TASK run on BiCsSTe (R3m, No. 160) (remark: doubtful) finished: hole eff. mass (directional harmonic avg.) = 0.790 m0
WC run on ZnBi2F8 (C2/m), (010) surface, 11.0 Å film (remark: doubtful: the cell may not be fully relaxed) finished: conduction band minimum below the vacuum level = 3.28 eV
r²SCAN run on sodium mercury selenide (NaHgSe) (C2/m, No. 12), neutral Hg vacancy, 24-site supercell, all Δμ = 0 relative to the elemental phases (remark: doubtful: the cell, or its vacuum, may be too small for this result) finished: formation energy = 1.11 eV
HSE12s run on intermetallic TaNb10 (C2/m, No. 12) finished: calculated bandgap energy = 0.00 eV
HSE06 run on indium gallium phosphide (InGaP2) (R-3m, No. 166), neutral In-on-P antisite (next to 1 P), 32-site supercell, all Δμ = 0 relative to the elemental phases (remark: doubtful) finished: formation energy = 2.00 eV
r²SCAN run on magnesium zirconium nitride (MgZr2N3) (Pnma, No. 62) finished: lattice parameter a = 6.398 angstrom, b = 4.531 angstrom, cell length c = 9.581 angstrom
r²SCAN run on barium magnesium fluoride (Ba2MgF6) (P-3m1, No. 164), (10-10) facet, film 19.9 angstroms in thickness finished: E_vac − E_VBM = 6.12 eV
vdW-DF-C09 run on Ni3Au2CuSn6 (P-31m), neutral Au interstitial, 36-atom cell finished: electronic density of states near the Fermi level (within about 0.4 eV) = 0.422 states/eV per atom
HSE06 run on cesium thallium bromide (CsTlBr2) (R-3m, No. 166), S atom occupying a Br lattice site, substituted fraction x = 1/14 (remark: doubtful: it includes the strain energy of another functional's geometry) finished: substitution energy E_sub = 2.99 eV
optB88-vdW run on (11-20)-oriented CN2NbTa2 surface (P3m1, No. 156), film 4.4 angstroms in thickness (remark: doubtful: it includes the strain energy of another functional's geometry) finished: specific surface energy = 3.31 J/m²
PET-OMat-S (machine-learned potential) run on intermetallic Co25Pb2 (I4/mmm, No. 139), intermediate pair configuration finished: energy change ΔE on forming the pair from isolated defects = -0.437 eV
N12 run on vanadium tantalum niobium carbide (VTa3NbC5) (R3m, No. 160), neutral Ta vacancy (site 2 of 3), 40-site supercell, all Δμ = 0 relative to the elemental phases (remark: doubtful: it includes the strain energy of another functional's geometry) finished: formation energy = 5.45 eV
HSE12s run on CrTi2ZrN4 (P4/mmm), neutral Ti-on-Zr antisite, 32-atom cell (remark: doubtful) finished: total magnetic moment per cell = 9.124 μB
GGA-PBEsol run on MgVSiO5 (Cc) finished: maximum site-projected spin moment = 0.764 μB
HSE06 run on intermetallic NbW5Mo2 (I4/mmm, No. 139), Sc atom occupying a Nb lattice site, substituted fraction x = 1/4 finished: electronic density of states near the Fermi level (within about 0.4 eV) = 0.348 states/eV per atom
r2SCAN+D4 run on In2Ga2Al3Sb7 (P1), As substituting for Sb (site 3 of 7), 1 in 14 finished: substitution energy E_sub = -0.30 eV
HSE06 run on intermetallic RhPd2In4 (I4/mmm, No. 139), neutral Rh-on-Pd antisite, 28-site supercell, all Δμ = 0 relative to the elemental phases (remark: doubtful: it includes the strain energy of another functional's geometry) finished: formation energy = 0.03 eV
r²SCAN run on AlAs4In5Sb2 (P1, No. 1), neutral As vacancy (site 1 of 4), 24-site supercell finished: average outward breathing displacement of the defect's nearest neighbours = -0.207 angstrom, largest displacement of a host atom = 0.759 angstrom
BEEF-vdW run on Cu2MnSiS4 (I-42m) finished: maximum site-projected spin moment = 4.228 μB; vs measured: Cu2MnSiS4 (Pmn21): ordered moment = 4.1 μB (for Mn, give or take 0.1, at 2 K, by neutron diffraction, on a powder)
MACE-MPA-0 (machine-learned potential) run on manganese nitride (MnN) (Fm-3m, No. 225), Cl atom occupying a N lattice site, substituted fraction x = 1/16 (remark: not the ground state) finished: substitution energy E_sub = 2.12 eV
r2SCAN-L run on intermetallic RuNiAl12 (Amm2, No. 38), neutral Al vacancy (next to 9 Al, 1 Ni and 1 Ru), 28-site supercell (remark: doubtful: a label or description may not fit the structure that was computed) finished: electronic density of states near the Fermi level (within about 0.4 eV) = 0.366 states/eV per atom
DD-RSH-CAM run on strontium tin sulfide (SrSnS2) (Pmn2_1, No. 31), neutral Sn vacancy, 32-site supercell finished: calculated widest gap in the density of states around EF = 0.862 eV, calculated highest occupied to lowest unoccupied eigenvalue gap = 0.862 eV
optB88-vdW run on CHfN2Nb3 (C2, No. 5), Sb atom occupying a Nb lattice site (site 3 of 3), substituted fraction x = 1/15 (remark: doubtful: it includes the strain energy of another functional's geometry) finished: substitution energy E_sub = 4.85 eV
GGA-PBEsol run on Al6AsSb5 (Cm, No. 8), neutral Sb vacancy (site 3 of 5), 48-site supercell, all Δμ = 0 relative to the elemental phases (remark: doubtful: it relaxed to a cell whose proportions differ from the given one's by over 8%) finished: formation energy = 3.29 eV
MS0 run on MoSi2-type AlAu2 finished: electronic density of states near the Fermi level (within about 0.2 eV) = 0.232 states/eV per atom, mean Fermi speed = 11.80 10⁵ m/s
r²SCAN run on Cl2O2W (Cc, No. 9) finished: calculated bandgap energy = 2.43 eV; vs measured: band gap = 2.8 eV (UV-vis diffuse reflectance)
GW (G0W0 from r2SCAN) run on zirconium mercury sulfide (ZrHgS2) (R-3m, No. 166), (11-20) facet, film 5.4 angstroms in thickness finished: calculated smallest valence-to-conduction band gap at the same k-point = 2.814 eV
r2SCAN+D3(BJ) run on WMoSSe3 (Pmc21), sheet, 1 layer finished: energy of cleavage = 0.46 J/m²
MACE-MPA-0 (machine-learned potential) run on intermetallic Au5Cu3 (P4/mmm, No. 123) finished: bulk modulus = 131 GPa
WC run on niobium cobalt arsenide (Nb4CoAs) (P4/mcc, No. 124) finished: electronic density of states near the Fermi level (within about 0.4 eV) = 0.838 states/eV per atom
HISS run on (010)-oriented double perovskite IrLa2MgO6 surface, film 5.6 angstroms in thickness finished: net magnetic moment μ = 0.10 μB per atom
LDA run on (100)-oriented Cd2SeTe2Zn surface (Cmc2_1, No. 36), film 19.8 angstroms in thickness finished: E_vac − E_VBM = 5.53 eV